Crystal & Symmetry & Functional & Result & lab value \\
\hline
Gd$_{2}$OS$_{2}$ & Pnma, #62 & DFT-r2SCAN & G-modulus 37 GPa; modulus of elasticity 95 GPa & - \\
Pd$_{5}$Se$_{8}$ & P$\bar{1}$, #2 & DFT-r2SCAN & E$_{form}$ -0.28 eV atom⁻¹ & - \\
TlSb(401) slab & C2/m, #12 & RPBE & vacuum work function 3.28 eV & - \\
MnCo$_{3}$B$_{4}$(012) slab & Pm, #6 & RPBE & H adsorption energy (RPBE) -0.35 eV; Cl adsorption energy (RPBE) -0.60 eV; hydrogen adsorption energy minus chlorine adsorption energy calculated with the RPBE functional 0.25 eV & - \\
Ni$_{4}$ScSb$_{3}$O$_{12}$ & P1, #1 & r2SCAN+U+rVV10 & atomic volume 10.9 Å³ per atom & - \\
Sm$_{2}$Co$_{2}$Cl & R$\bar{3}$m, #166 & DFT-r2SCAN & atomic volume 21.7 Å³ per atom & - \\
AgHf8Ti15O48 & Cm & DFT-r2SCAN & mass density 6.04 g/cc; formation energy with respect to competing phases 68 meV per atom; cohesive energy of the solid 6.90 eV atom⁻¹ & - \\
SrCu$_{2}$Sb$_{2}$(112) slab & P4/nmm, #129 & r2SCAN+rVV10 & γ$_{surf}$ 0.73 J m⁻² & - \\
MgIn$_{2}$Se$_{4}$ & R$\bar{3}$m, #166 & HSE06+D3 & E$_{form}$ -0.88 eV atom⁻¹ & - \\
ilmenite-type LiAsO$_{3}$ & - & DFT-HSE06 & atomic volume 9.5 Å³ per atom & volume = 9.48 Å³/atom (diffraction) \\
NdBO3 & Pnma & DFT-r2SCAN & mass density 5.74 g/cc; formation energy with respect to competing phases -82 meV per atom & - \\
Ag24NiSb7O32 & C2 & DFT-r2SCAN & bulk elastic modulus 102 GPa & - \\